First-principles data

tungsten nickel gallium carbide W3NiGa2C (Fd-3m), (111) slab, slab: large | r²SCAN | adsorption energy of N by r2SCAN -1.41 eV | adsorption energy of O by r2SCAN -1.42 eV | adsorption energy of N less that of O by r2SCAN 0.01 eV
RbPbBr3 (Cmcm) | the study of doping limits (r2SCAN+rVV10, against HSE06's band edges) | p-type doping limit above the valence-band top 0.02 eV | n-type doping limit below the conduction-band bottom 0.95 eV
tantalum tungsten nitride Ta8WN15 (C2/m), without spin polarization | r²SCAN | formation energy -1.16 eV/atom
potassium niobium oxide KNbO2 (R-3m), (01-12) slab | r²SCAN (remark: perhaps lowered by a distortion) | surface energy 0.39 J/m2
indium zirconium telluride InZrTe (P4/nmm) | r2SCAN+rVV10 | calculated band gap 0.00 eV
CuAgAl intermetallic (P4/nmm), (111) slab | r²SCAN | surface energy 1.14 J/m2
nickel gold beryllium silicide Ni43Au14BeSi (P3) | r²SCAN (remark: the magnetic order is undecided) | net magnetic moment 0.49 μB/atom
sodium vanadium oxide NaV2O5 (P-1) | r²SCAN | calculated least direct gap 0.84 eV; vs experiment: NaV2O5 (Pmmn): optical gap = 0.9 eV (single crystal, 300 K, ellipsometry)
Co25Al4 intermetallic (I-43m) | r²SCAN | net magnetic moment 1.48 μB/atom
zirconium technetium germanide ZrTc4Ge2 (P42/mnm) | GGA-PBEsol | calculated band gap 0.00 eV
CsTa13GaBi4 intermetallic (P4mm) | r²SCAN | density 12.54 g/cm³ | energy above competing phases 82 meV/atom | cohesive energy 6.14 eV/atom | states at Fermi level 0.80 per eV per atom
RbSc15O4 (P-3m1) | r²SCAN (remark: the magnetic order is undecided) | largest atomic moment 0.47 μB | magnetisation 0.23 T | size of the spin polarisation at Fermi level 16 % | lead of parallel spins over the best other order 0.0 meV per magnetic atom
BaGeN2 (Cmce), boron dopant on a germanium site (BGe) | r2SCAN, against HSE06's band edges | defect's donor level, below the conduction-band bottom 2.53 eV | defect's acceptor level, above the valence-band top 1.37 eV | defect's deepest level, from the nearer band edge 1.37 eV
VMo2Si6 (Immm), (001) surface | r²SCAN | work function 4.47 eV
Zr2NbVSi2 (P-4m2), (111) surface | r²SCAN | surface energy 2.17 J/m2
BiLaOSe2 (P4/nmm) | HSE | calculated band gap 1.03 eV